First-principles data

formula & space group & case & theory & remark & result & expt. \\
\hline
Al$_{2}$GaInO$_{6}$ & R32 & R32-ordered, unlike-pair fraction 100% & PBEsol & - & m$_{e}$* 0.28 m_0 & - \\
GaInAsSb & Pmm2 & uniaxial [100] strain of +2.4% & PBE & - & strain energy per atom 3.404 meV/atom; longitudinal stress in uniaxial tension (+) or compression (−) 1.519 GPa & - \\
MoAs$_{2}$ & I4/mmm & - & LDA & doubtful & average v$_{F}$ 5.661 10⁵ m/s & - \\
BiAs5Se2Te7 & - & sheet, on the lattice of BiSb5Se2Te7 & HSE06 & - & calculated E$_{g}$^dir 0.823 eV & - \\
tetragonal TiPbO$_{3}$ & P4mm & (110) in-plane biaxial strain of +3%, no out-of-plane cell relaxation & GW (G0W0 from LDA) & - & calculated E$_{g}$^dir 3.889 eV & - \\
cubic CdF$_{2}$ & - & - & PBE & - & volume per atom 14 Å³/atom & volume 13.03 Å³/atom (diffraction) \\
trigonal HfPbAu₂O₄ & P-3m1 & - & r2SCAN & doubtful & near-Fermi-level density of states (DOS, window half-width ≈ 0.2 eV) 0.159 states/eV per atom & - \\
P-AuBr & - & uniaxial [100] strain of -2% & PBE+D3(BJ) & - & calculated band gap E$_{g}$ 1.5 eV & - \\
MgHgS2 & R3m & -2.4% uniaxial strain along [11-20], other dimensions held & PET-MAD-S 1.6 (machine-learned potential) & without LO-TO splitting & highest-frequency Γ mode without LO–TO splitting 344 cm-1 & - \\
Ta$_{3}$ZrSi$_{4}$ & Pmm2 & - & LDA & - & near-Fermi-level density of states (DOS, window half-width ≈ 0.2 eV) 0.429 states/eV per atom & - \\
MoWGe$_{2}$Si$_{2}$ & Amm2 & - & PET-OMAD-S (machine-learned potential) & - & bulk modulus K 194 GPa & - \\
CoW$_{2}$Si & F$\bar{4}$3m & - & WC & - & net spin moment 0.2 Bohr magnetons per atom & - \\
ordered In$_{0.5}$Al$_{0.5}$Sb & F$\bar{4}$3m & - & PET-MAD-S 1.6 (machine-learned potential) & - & ΔE relative to the P$\bar{4}$m2 configuration 3.965 meV/atom & - \\
Ni$_{3}$Cr & R$\bar{3}$m & (0001) plane strained biaxially by -3.6% & PET-OMat-S (machine-learned potential) & - & strain energy per atom 46.02 meV/atom; half-trace of the in-plane stress tensor (compression negative) -20.25 GPa & - \\
Mg3ZnTe4 & P-43m & -1% biaxial strain in the (111) plane & PET-OMat-S+D3(BJ) (machine-learned potential) & - & strain energy per atom 1.342 meV/atom; half-trace of the in-plane stress tensor (compression negative) -0.691 GPa & - \\
V$_{2}$TiTaO$_{8}$ & Cm & (001) in-plane biaxial strain of -3%, no out-of-plane cell relaxation & PBEsol & - & net spin moment 0.2 Bohr magnetons per atom & - \\
PtCuS$_{2}$ & P$\bar{3}$m1 & - & MACE-MPA-0 (machine-learned potential) & - & elastic constant C$_{11}$ 76.81 GPa; elastic constant C$_{12}$ 109.6 GPa; elastic constant C$_{13}$ 79.66 GPa; elastic constant C$_{33}$ 123.9 GPa; elastic constant C$_{44}$ -14.38 GPa & - \\
Al$_{4}$ScLuO$_{8}$ & C2/m & at the lattice parameters of LuScFe$_{4}$O$_{8}$ & PBEsol & - & average nearest-neighbor distance 1.913 Å; average Al-site bond length (5 nearest neighbors) 1.954 Å & - \\
ZrGeSi$_{2}$O$_{8}$ & Pm & - & SevenNet-0 (machine-learned potential) & - & min. optical phonon freq. at Γ (imag. as negative) 123.8 cm-1 & - \\
AlGa$_{2}$BAs$_{4}$ & P3m1 & uniaxial [1$\bar{1}$00] strain of -3% & PBEsol & - & strain energy per atom 6.843 meV/atom; longitudinal stress in uniaxial tension (+) or compression (−) -3.663 GPa & - \\
K5Cl3Br2 & R-3m & - & PBEsol & - & enthalpy of formation -1.9 eV/atom & - \\
Ta3NbN4 & C2 & +3.38% shear strain between [010] and [100] & rev-vdW-DF2 & doubtful & m$_{e}$* 0.64 m_0 & - \\
Ti$_{2}$ZrHfSi$_{4}$ & Pm & (001) plane strained biaxially by +0.5% & PBE & - & distance from hafnium to the furthest atom in its first coordination sphere 2.841 Å; strain perpendicular to the (001) plane -0.422 % & - \\
BiTeI & P2$_{1}$/c & - & PBE+D3(BJ) & - & volume per atom 38 Å³/atom & - \\
TiSnS$_{2}$Se$_{2}$ & P3m1 & - & rVV10 & - & unit-cell edge length a 3.687 Å; lattice constant c 11.90 Å; calculated density 4.606 g/cc; average nearest-neighbor distance 2.587 Å; shortest bond length from Ti to its first coordination sphere 2.471 Å; distance from titanium to the furthest atom in its first coordination sphere 2.641 Å & - \\
ilmenite-type SnMnO3 & R-3 & - & PBEsol & not the ground state & net spin moment 1.0 Bohr magnetons per atom & - \\
FeCo$_{3}$ & Pm$\bar{3}$m & - & PET-OMat-S (machine-learned potential) & - & shear modulus (VRH average) 76.09 GPa; modulus of elasticity (Hill average) 200.4 GPa; elastic constant C$_{11}$ 234.8 GPa; elastic constant C$_{12}$ 156.7 GPa; elastic constant C$_{44}$ 118.7 GPa & - \\
Nb$_{2}$BiTaLi$_{4}$O$_{12}$ & R3 & - & r²SCAN+D3(BJ) & - & volume per atom 11 Å³/atom & - \\
MoAsI & R3m & uniaxial [1$\bar{1}$00] strain of -1% & PBE+D3(BJ) & - & calculated band gap E$_{g}$ 0.0 eV & - \\
rutile-type NiF$_{2}$ & - & uniaxial [110] strain of +1.6% & PBEsol+U & - & net spin moment 0.0 Bohr magnetons per atom & - \\
Ni$_{6}$Pd$_{2}$GeSi$_{7}$ & Pm & uniaxial [010] strain of -0.75% & MS2 & - & near-Fermi-level density of states (DOS, window half-width ≈ 0.4 eV) 0.279 states/eV per atom & - \\
AgNi & R$\bar{3}$m & at the lattice parameters of NiCu & AM05 & - & average v$_{F}$ 3.807 10⁵ m/s; maximum site-projected spin moment 0.120 Bohr magnetons & - \\